## BaH2 (Pnma), Y substituting for Ba, 1 in 8
r2SCAN results
remark: doubtful
net spin moment of the cell: 0.998 μB

## ordered AgBr₀.₇₅Cl₀.₂₅ (Pm3̄m)
PBE results
volume: 24 Å³ per atom

## Ba2 O9 Sr1 Ti3 (Pmm2), neutral Ba vacancy, supercell of 30 atoms
PBE results
mean outward shift of the defect site's first shell of neighbours: 0.030 Å
largest shift of a host atom: 0.133 Å

## (101̄0) Fe2 Ni1 surface (P3̄m1), t_film = 3.5 Å
PBE results
mean distance to the nearest neighbour: 2.323 Å
distance between the film's outermost nuclei: 2.167 Å
shortest distance between two atoms: 2.248 Å

## (112̄0) ordered Zr₀.₅Ti₀.₅N surface (P6̄m2), t_film = 9.1 Å
PW91 results
remark: doubtful: it includes the strain energy of another functional's geometry
surface energy: 2.5 J/m²

## Br2 P1 Pb2 Rb1 (P6̄m2), Se incorporated on the Br sublattice, 25% Se substitution
r2SCAN results
remark: doubtful
net spin moment of the cell: 0.184 μB
largest spin moment on one atom: 0.046 μB

## ordered In₀.₅GaAl₀.₅O₃ (Cm), neutral Al-on-Ga antisite (6-fold site), 30-atom host supercell, chemical potentials taken from the elemental phases
MACE-MPA-0 (machine-learned potential) results
formation energy: -2.8 eV

## β-GaS, freestanding sheet, 1L
vdW-DF2 results
electron effective mass: 0.20 electron masses

## ordered Sn₀.₅Ge₀.₅Se₂ (C2/m), freestanding sheet, layer count 2
PBE+D3 results
ionization energy: 5.7 eV

## ilmenite-type MgGeO₃ (R3̄), neutral O vacancy, supercell of 40 atoms
HSE06@PBE results
calculated widest gap near the Fermi level: 3.783 eV
calculated gap between filled and empty levels: 3.783 eV
measured: undoped MgGeO3 (Pbca): optical gap = 5.68 eV (polycrystal, 295 K, diffuse reflectance)

## ordered Hf₀.₅Zr₀.₅SiO₄ (I4̄m2)
revPBE results
calculated widest gap near the Fermi level: 4.542 eV
calculated gap between filled and empty levels: 4.542 eV

## InGaAl2PN3 (Pm)
PBE results
energy of mixing from InGaAl2N4 and InGaAl2P4 in the Pm structure: 219.1 meV/atom

## ordered Ga₀.₅Al₀.₅As₀.₅Sb₀.₅ (R3m)
PBE results
lowest optical phonon at the zone centre (negative if imaginary): 56.01 cm⁻¹

## O4 Ti1 W1 (Pmma)
LDA results
density of states within about 0.4 eV of the Fermi level: 0.348 states/eV per atom

## Na2TaNbO6 (P4/m)
optB86b-vdW results
remark: doubtful: it includes the strain energy of another functional's geometry
formation energy: -2.8 eV per atom

## ordered W₀.₇₅Mo₀.₂₅Se₂ (P6̄m2), neutral Cu in an interstitial position, supercell of 36 atoms
vdW-DF-cx results
remark: doubtful
net spin moment of the cell: 0.219 μB
largest spin moment on one atom: 0.021 μB

## Fe1 Li1 O2 (I4₁/amd)
rigid-ion Morse (force field) results
volume: 8 Å³ per atom

## InGaAlAs3 (P3m1)
PBE results
formation energy: -0.3 eV per atom

## Ag1 Bi1 Cl1 P1 (R3m)
rev-vdW-DF2 results
electron effective mass: 0.27 electron masses

## N3 Sc2 Y1 (P3̄m1), Ge incorporated on the N sublattice (next to 3 Sc and 3 Y), site fraction 1/12
PBEsol results
substitution energy: 6.3 eV

## ordered Ga₀.₅Al₀.₅Bi (P3m1), neutral Al interstitial, 36-atom host supercell, chemical potentials taken from the elemental phases
r2SCAN results
formation energy: 1.7 eV

## MgB2Si2 (P21/c), neutral Si vacancy, 30-atom cell, from the pure elements
PBEsol results
formation energy: 3.9 eV

## zincblende InN
PET-OMat-S+D3(BJ) (machine-learned potential) results
volume: 16 Å³ per atom
measured: InN (P63mc): volume = 15.39 Å³/atom (diffraction)

## ordered Mg₀.₈Hg₀.₂S₀.₂Se₀.₈ (Cm)
HSE06 results
calculated band gap: 1.8 eV